Computed values

We ran HSEsol on La2O2S (P-3m1) (on the lattice of Pr2O2S) and found that its computed VBM–CBM gap is 4.22 eV.
When B5AlN4As2 (R3, No. 146) is calculated with HSE06 hybrid DFT, the photon energy at which the absorption coefficient reaches 10 μm⁻¹ is 3.952 eV, the reflectivity R(λ = 589 nm) is 20.72 %, the n(589 nm) is 2.671, the absorption index k at 589 nm is 0.000, the n(193 nm) is 2.663 and the absorption index k at 193 nm is 1.264.
We ran HSE06 hybrid DFT on LaLiCdAs2 (P3m1, No. 156) (ε_biax = +0.75% in the (0001) plane) and found that its volume per atom is 24.2 Å³/atom.
When CsRbBrI (P4/mmm, No. 123) is calculated with PET-OMAD-S (machine-learned potential), the lowest ω_opt(Γ) (< 0 if imaginary) is 25.45 cm-1.
We ran HSE06+D3 on VS2H (R3m, No. 160) (+1% axial strain in the [1-100] direction) and found that its cell parameter a is 3.111 Å, its lattice constant c is 18.93 Å, its density ρ is 3.668 g/cc, its avg. NN distance rNN is 2.072 Å, its shortest V–X distance (X in the first shell) is 1.785 Å and its longest V–X distance (X = first-shell neighbor) is 1.801 Å.
When AuPbBi (P3m1) (+2% biaxial strain in the (0001) plane) is calculated with rSCAN, the density of states N(E) averaged over approximately EF ± 0.2 eV is 0.376 states/eV per atom, the ⟨vF⟩ is 8.009 10⁵ m/s and the half-trace of the in-plane stress tensor (compression negative) is 0.588 GPa.
When CaZn3O4 (Cm, No. 8) is calculated with SevenNet-0+D3(BJ) (machine-learned potential), the ΔEf is -1.80 eV per atom.
When A15 V3Sn (Pm-3n, No. 223) (ε_biax = -1.5% in the (111) plane) is calculated with r2SCAN+SOC, the volume per atom is 14.9 Å³/atom. Experiment gives unstrained V3Sn (Pm-3n) a volume of 14.99 Å³/atom (diffraction).
We ran r2SCAN meta-GGA on VCr5Sn2 (P-4m2) and found that its volume per atom is 13.7 Å³/atom.
When In4Al3P5As2 (R3m, No. 160) is calculated with SCAN+rVV10 (remark: doubtful: it includes the strain energy of another functional's geometry), the ΔEf is -0.44 eV per atom.
We ran HSE06 hybrid DFT on BaIn6Si2 (P4/mmm, No. 123) and found that its density of states N(E) averaged over approximately EF ± 0.2 eV is 0.431 states/eV per atom.
When Sr2AgAl (P21/m) is calculated with r2SCAN meta-GGA, the cell parameter a is 6.157 Å, the unit-cell edge length b is 4.749 Å, the lattice constant c is 9.278 Å, the density ρ is 3.909 g/cc, the avg. NN distance rNN is 2.957 Å and the conventional unit-cell parameter β is 103.8 deg.
When Ba2AuN (Cmcm) is calculated with MACE-MPA-0 (machine-learned potential), the volume per atom is 28.6 Å³/atom.
When Se (C2221) (-1% uniaxial strain along [010]) is calculated with QSGW, the computed VBM–CBM gap is 1.86 eV. As measured, unstrained Se (gray, helical chains, P3121) has a band gap of 1.84 eV.
When SrMoPO2 (P4/mmm) is calculated with HSE06 hybrid DFT, the computed VBM–CBM gap is 0.00 eV.
When InBiTe2 (C2/c, No. 15) is calculated with HSE06 hybrid DFT (remark: doubtful: it includes the strain energy of another functional's geometry), the ΔEf is -0.10 eV per atom.
When C14H14N4O4 (P-1, No. 2) (4 GPa) is calculated with rVV10 (remark: without LO-TO splitting), the top zone-centre optical mode is 3182 cm-1.
We ran GGA-PBEsol on Mn3Al2Si (Cmmm, No. 65) (same cell size and shape as Mn3Al2Ge) and found that its avg. NN distance rNN is 2.558 Å and its mean distance between the silicon site and the 12 closest atoms is 2.601 Å.
We ran MACE-MPA-0 (machine-learned potential) on BaSrCo4O8 (P-3, No. 147) (+3% axial strain in the [0001] direction) and found that its energy difference ΔE with respect to the unstrained lattice is 4.226 meV atom⁻¹ and its tension-positive uniaxial stress is 3.067 GPa.
When LuYO4 (Cm) is calculated with TM, the directional harmonic mean hole mass ⟨1/mh*⟩⁻¹ is 2.042 m_0.
We ran HSE06 hybrid DFT on CrPt2In (P4/mmm) (+1.2% biaxial strain in the (001) plane) (remark: doubtful: the run may have ended in a false, metastable or unconverged electronic or spin state) and found that its largest on-site spin moment is 3.790 Bohr magnetons.
When FePt8 (I4/mmm, No. 139) is calculated with SevenNet-l3i5 (machine-learned potential), the volume per atom is 15.0 Å³/atom.
When C2As4O4Se3 (C2/c, No. 15) is calculated with SevenNet-0+D3(BJ) (machine-learned potential) (remark: without LO-TO splitting), the top zone-centre optical mode is 1384 cm-1.
We ran N12-SX on NbSn2S6 (C2/m, No. 12) (+3% axial strain in the [001] direction) and found that its density of states N(E) averaged over approximately EF ± 0.2 eV is 0.107 states/eV per atom.
We ran HSE06 hybrid DFT on RhCoNi2Ag2 (Cm, No. 8) and found that its net magnetic moment μ is 0.78 μB per atom.
We ran r2SCAN meta-GGA on RhCu3 (I4/mmm, No. 139) and found that its density of states N(E) averaged over approximately EF ± 0.2 eV is 0.589 states/eV per atom and its ⟨vF⟩ is 2.278 10⁵ m/s.
When Rh2CuAl4 (I4/mmm) is calculated with r2SCAN meta-GGA, the density of states N(E) averaged over approximately EF ± 0.2 eV is 0.347 states/eV per atom.
We ran r2SCAN+SOC on MnIrO4 (P2/m, No. 10) (ε_biax = -2% in the (100) plane) (remark: doubtful) and found that its computed VBM–CBM gap is 0.00 eV.
We ran GLLB-SC on Sr2CaBr6 (C2/m, No. 12) (uniaxial strain ∥ [001]: +1.5%, transverse dimensions constant) and found that its computed VBM–CBM gap is 7.77 eV.
When hexagonal Ge2Bi2Te5 (P-3m1, No. 164) (ε_biax = -2.4% in the (0001) plane) is calculated with GGA-PBEsol, the directional harmonic mean hole mass ⟨1/mh*⟩⁻¹ is 0.161 m_0.
We ran HSE06+D3 on Xe (Im-3m) (at 4 GPa) and found that its volume per atom is 43.6 Å³/atom.
When Sc4SiGeS2 (Cmmm, No. 65) is calculated with OFR2, the computed VBM–CBM gap is 0.00 eV.